| Compound | Case | Method | V/N [Å3/atom] | expt. |
|---|---|---|---|---|
| beta-W-type Nb3In | under biaxial strain of -1% in the (001) plane | MS0 | 18.3 | unstrained Nb3In (Pm-3n): volume 18.64 Å³/atom (diffraction) |